First-principles data

According to PBEsol, Ga2InPAs2 [Cm] has a volume of 23.5 Å³/atom.

In experiments on SiO2 (C2221), the volume is 15.08 Å³/atom (diffraction). According to Vashishta (force field), orthorhombic tridymite (SiO2) [C222_1] has a volume of 14.4 Å³/atom.

According to PBEsol, BaNi2Bi2O8 [R-3] has a volume of 16.0 Å³/atom.

As measured, Ca2SnO4 (Pbam) has a volume of 13.02 Å³/atom (diffraction). According to PBEsol, Ca2SnO4 [Pbam] has a volume of 13.0 Å³/atom.

When VO2 (P42/mnm) is measured, the volume is 9.77 Å³/atom (diffraction). At the PET-OMat-S (machine-learned potential) level, rutile VO2 (remark: doubtful: it relaxed to a cell whose proportions differ from the given one's by over 8%) shows a volume of 10.3 Å³/atom.

In the lab, TiNiO3 (R-3) shows a volume of 10.11 Å³/atom (diffraction). At the r2SCAN level, ilmenite TiNiO3 shows a volume of 10.0 Å³/atom.

At the PBE level, Al2PdAg [Fm-3m] shows a volume of 15.4 Å³/atom.

According to PBE, CaLi2Si [P4/mmm] has a volume of 20.9 Å³/atom.

According to r2SCAN+rVV10, PtK2C2 [P-3m1] has a volume of 23.2 Å³/atom.

At the PET-OMAD-S (machine-learned potential) level, Tl2KCsF6 [F-43m] shows a volume of 21.3 Å³/atom.

In the lab, LiYGa4 (P-6m2) shows a volume of 18.48 Å³/atom (diffraction). At the PBE level, LiYGa4 [P-6m2] shows a volume of 19.0 Å³/atom.

According to MACE-MPA-0 (machine-learned potential), ordered Ba0.5Sr0.5O [P4/mmm] has a volume of 19.8 Å³/atom.